Simulation summary

Task: estimate the PBEsol result for Na4MnSiF12 (space group R-3m).
Answer: unit cell dimension a 5.368 Å, lattice parameter c 26.31 Å, D_calc 3.058 g/cm^3 and mean nearest-neighbour (NN) spacing 1.962 Å

Q: What does r2SCAN give for SnSi2CGe2 (space group Cm)?
A: The unit cell dimension a is 12.56 Å, the cell parameter along the b axis is 3.681 Å, the lattice parameter c is 5.381 Å, the D_calc is 4.876 g/cm^3, the mean nearest-neighbour (NN) spacing is 2.139 Å and the ∠(a, c) of the conventional cell is 114.5 degrees.

Task: estimate the PBE+U result for V2Mn2O3F9 (space group P1).
Answer: unit cell dimension a 5.238 Å, cell parameter along the b axis 5.253 Å and lattice parameter c 9.452 Å

In experiments on MnBi2Te4 (R-3m), a = 4.314, c = 40.741 Å.
Q: What does PBE+D3(BJ) give for MnBi2Te4 (space group R-3m)?
A: The unit cell dimension a is 4.280 Å, the lattice parameter c is 40.34 Å, the D_calc is 7.655 g/cm^3, the mean nearest-neighbour (NN) spacing is 2.975 Å, the d_min(Te–first shell) is 2.887 Å and the longest Te–X distance (X = first-shell neighbor) is 3.040 Å.

Task: estimate the PBE result for SnGeSiN4 (space group Pm).
Answer: unit cell dimension a 8.050 Å, cell parameter along the b axis 3.151 Å, lattice parameter c 8.162 Å, D_calc 4.984 g/cm^3, mean nearest-neighbour (NN) spacing 1.841 Å and ∠(a, c) of the conventional cell 117.6 degrees

Task: estimate the PBEsol result for Cu2InGaO4 (space group P-3m1) (+1.2% uniaxial deformation along [1-100]).
Answer: unit cell dimension a 3.163 Å, lattice parameter c 11.52 Å, D_calc 6.303 g/cm^3, mean nearest-neighbour (NN) spacing 1.898 Å, d_min(O–first shell) 1.832 Å and longest O–X distance (X = first-shell neighbor) 2.070 Å

Task: estimate the PBE+D3(BJ) result for MoSeTe (space group P-6m2) (-1% biaxial strain in the (0001) plane).
Answer: unit cell dimension a 3.350 Å, lattice parameter c 13.27 Å, D_calc 7.794 g/cm^3, mean nearest-neighbour (NN) spacing 2.619 Å, d_min(Te–first shell) 2.695 Å and longest Te–X distance (X = first-shell neighbor) 2.695 Å

Measurements on AuI (P42/ncm) find a = 4.35 Å (AuI type, tetragonal) and a density of 8.25 g/cm³ (293 K, pycnometry).
Task: estimate the PBE+D3(BJ) result for gold(I) iodide (AuI) (space group P42/ncm).
Answer: unit cell dimension a 4.270 Å, lattice parameter c 13.78 Å, D_calc 8.564 g/cm^3, mean nearest-neighbour (NN) spacing 2.637 Å, d_min(Au–first shell) 2.637 Å and longest Au–X distance (X = first-shell neighbor) 2.637 Å

Q: What does PBEsol give for L11 PtPd?
A: The unit cell dimension a is 2.747 Å, the lattice parameter c is 13.53 Å, the D_calc is 17.00 g/cm^3, the mean nearest-neighbour (NN) spacing is 2.747 Å, the d_min(Pt–first shell) is 2.747 Å and the longest Pt–X distance (X = first-shell neighbor) is 2.756 Å.

In experiments on RuSb2 (Pnnm), a = 5.951, b = 6.674, c = 3.179 Å (diffraction, on the paper's own axes). In experiments on unstrained RuSb2 (loellingite, Pnnm), the density is 9.18 g/cm³ (298 K).
Q: What does r2SCAN give for marcasite-type ruthenium diantimonide (ε_biax = +2% in the (001) plane)?
A: The unit cell dimension a is 6.097 Å, the cell parameter along the b axis is 6.847 Å, the lattice parameter c is 3.183 Å, the D_calc is 8.614 g/cm^3, the mean nearest-neighbour (NN) spacing is 2.686 Å and the d_min(Ru–first shell) is 2.686 Å.

Experiment gives CsSO2F (Pnma) a = 7.91, b = 6.661, c = 7.989 Å (powder, on the paper's own axes).
Task: estimate the PBEsol result for alpha-cesium fluorosulfite.
Answer: unit cell dimension a 8.865 Å, cell parameter along the b axis 6.319 Å, lattice parameter c 7.835 Å, D_calc 3.268 g/cm^3, mean nearest-neighbour (NN) spacing 1.857 Å and d_min(F–first shell) 1.754 Å

Q: What does PBE give for ZrNiCu (space group P-62m) (+1.5% uniaxial deformation along [1-100])?
A: The unit cell dimension a is 6.838 Å, the lattice parameter c is 3.397 Å, the D_calc is 7.791 g/cm^3, the mean nearest-neighbour (NN) spacing is 2.547 Å, the d_min(Zr–first shell) is 2.676 Å and the longest Zr–X distance (X = first-shell neighbor) is 2.942 Å.

Q: What does PBE give for Ag3In3Au2 (space group Pmm2) (P = 4 GPa)?
A: The unit cell dimension a is 4.623 Å, the cell parameter along the b axis is 6.150 Å, the lattice parameter c is 5.377 Å, the D_calc is 11.54 g/cm^3, the mean nearest-neighbour (NN) spacing is 2.910 Å and the average distance from the Au site to its 10 nearest neighbors is 2.978 Å.

Q: What does PBEsol give for SrSnZr2O6 (space group P4/mmm) (at 4 GPa)?
A: The unit cell dimension a is 4.099 Å, the lattice parameter c is 8.206 Å, the D_calc is 5.837 g/cm^3, the mean nearest-neighbour (NN) spacing is 2.217 Å and the average distance from the Sr site to its 12 nearest neighbors is 2.877 Å.

Task: estimate the r2SCAN result for ZnSnSSe (space group Amm2) (P = 6 GPa).
Answer: unit cell dimension a 3.839 Å, cell parameter along the b axis 3.744 Å, lattice parameter c 11.28 Å, D_calc 6.043 g/cm^3, mean nearest-neighbour (NN) spacing 2.500 Å and average distance from the Zn site to its 5 nearest neighbors 2.619 Å

In the lab, CoAl (Pm-3m) shows a = 2.86 Å (CsCl type) and a density of 6.07 g/cm³ (pycnometric).
Task: estimate the PBEsol result for B2 cobalt aluminide (space group Pm-3m).
Answer: unit cell dimension a 2.823 Å, D_calc 6.341 g/cm^3 and mean nearest-neighbour (NN) spacing 2.445 Å